Compound & Symmetry & Case & Theory & Remark & Result & experiment \\
\hline
PbSiGe$_{2}$ & No. 3 & - & PET-OMat-S (machine-learned potential) & - & volume 22.1 Å³/atom & - \\
ordered Sn$_{0.1}$Si$_{0.9}$ & No. 82 & at the lattice parameters of GeSi$_{9}$ & PBEsol & without LO-TO splitting & highest zone-center phonon frequency 523 cm-1 & - \\
In4N3Cl3 & Cm & -1% biaxial strain in the (001) plane & HSE06@PBE & doubtful: the step to a band edge, which was taken from another method's bands, may not hold here & calculated band gap 0.61 eV & - \\
Nd$_{2}$O$_{2}$Se & No. 164 & (0001) biaxial strain, ε = +2% & PBE & - & largest spin moment on one atom 2.828 μB; mean in-plane stress, positive in tension 3.312 GPa; density of states within about 0.2 eV of the Fermi level 2.294 states/eV per atom; spin polarisation near the Fermi level 100 % & - \\
ordered Hf$_{0.5}$Ti$_{0.5}$O$_{2}$ & No. 31 & - & PBE & - & formation energy -3.26 eV/atom & HfTiO4 (orthorhombic alpha-PbO2 type, disordered, Pbcn): formation enthalpy -2034 kJ/mol (powder, 298 K, oxide-melt solution calorimetry with tabulated oxide enthalpies) \\
Sn$_{3}$Eu$_{2}$Ge$_{4}$ & No. 64 & - & PBE+U & - & formation energy -0.25 eV/atom & - \\
WZrNbN$_{3}$ & No. 107 & - & MACE-MPA-0 (machine-learned potential) & - & volume 11.4 Å³/atom & - \\
ordered W$_{0.5}$Mo$_{0.5}$N & No. 25 & uniaxial strain ∥ [100]: -2% & LDA & - & mean Fermi velocity 5.368 10⁵ m/s & - \\